When rhombohedral Cr<sub>4</sub>Al intermetallic (space group R-3m, no. 166) (temperature: 300) is calculated with r2SCAN (remark: without scattering by spins), the lattice thermal conductivity along the most conductive direction at 300 K (BTE, r2SCAN) is 51.23 W m⁻¹ K⁻¹, the isotopically pure average lattice thermal conductivity at 300 K (r2SCAN, BTE) is 58.16 W m⁻¹ K⁻¹, the lattice thermal conductivity κ<sub>a</sub> at 300 K from r2SCAN BTE calculations is 51.23 W m⁻¹ K⁻¹, the lattice thermal cond. κ<sub>latt</sub> ∥ b (T = 300 K, r2SCAN, Boltzmann eq.) is 51.23 W m⁻¹ K⁻¹ and the c-axis phonon thermal conductivity κ<sub>ph</sub> at T = 300 K (Boltzmann transport equation, r²SCAN meta-GGA) is 48.74 W m⁻¹ K⁻¹.
When monoclinic NbOCl<sub>2</sub> (niobium oxide dichloride) (space group C2, no. 5) is calculated with r²SCAN+rVV10, the mean atomic volume is 20.1 A^3/atom.
When monoclinic Cu<sub>2</sub>CdGeTeS<sub>3</sub> (space group Cm, no. 8) is calculated with r2SCAN, the lattice thermal conductivity κ<sub>a</sub> at 300 K from r2SCAN BTE calculations is 3.94 W m⁻¹ K⁻¹, the lattice thermal cond. κ<sub>latt</sub> ∥ b (T = 300 K, r2SCAN, Boltzmann eq.) is 3.63 W m⁻¹ K⁻¹, the c-axis phonon thermal conductivity κ<sub>ph</sub> at T = 300 K (Boltzmann transport equation, r²SCAN meta-GGA) is 3.46 W m⁻¹ K⁻¹, the thermal-conductivity-weighted median phonon mean free path at 300 K from r2SCAN BTE calculations is 129.8 nm, the isotopically pure average lattice thermal conductivity at 300 K (r2SCAN, BTE) is 3.63 W m⁻¹ K⁻¹ and the r2SCAN BTE 4ph share of heat-carrying phonon scattering at T = 300 K is 15.3 %.
When monoclinic Si<sub>3</sub>BAs<sub>5</sub> (space group C2/m, no. 12) is calculated with r2SCAN, the mean atomic volume is 22.0 A^3/atom.
When orthorhombic PtTiO<sub>4</sub> (platinum titanium oxide) (space group Cmmm, no. 65) is calculated with r²SCAN+U, the absolute ratio of negative- to positive-Grüneisen mode contributions to thermal expansion at 300 K, calculated with r²SCAN+U is 8 % and the ratio of lattice thermal conductivity to linear thermal expansion coefficient at 300 K (r2SCAN+U) is 6.68 MW/m.
We ran HSE06 on rhombohedral YZnPO (space group R-3m, no. 166) and found that its calculated energy gap is 2.02 eV.
We ran r2SCAN on Ti2SiC (space group P63/mmc) and found that its modulus of rigidity is 128 GPa and its E-modulus is 308 GPa.
We ran r²SCANh on tetragonal ScTaO<sub>4</sub> (scandium tantalate) (space group I4<sub>1</sub>/a, no. 88) and found that its mean atomic volume is 11.8 A^3/atom.
We ran HSE06 on trigonal Cs<sub>2</sub>PtIr<sub>2</sub>Te<sub>6</sub> (cesium platinum iridium telluride) (space group P-31m, no. 162) and found that its calculated smallest direct gap is 1.23 eV.
When rhombohedral Tl<sub>2</sub>BaTe<sub>2</sub> (thallium barium telluride) (space group R-3m, no. 166) is calculated with rev-vdW-DF2, the mean atomic volume is 38.8 A^3/atom.
We ran r²SCAN+rVV10 on orthorhombic CsRbMgCd<sub>2</sub>Te<sub>4</sub> (space group P2<sub>1</sub>2<sub>1</sub>2<sub>1</sub>, no. 19) and found that its incompressibility is 15 GPa.
We ran r²SCAN+U on Ba3Mn2O8 (space group R-3m) and found that its mean atomic volume is 15.6 A^3/atom. Experiment gives it a volume of 15.53 Å³/atom (295 K, diffraction).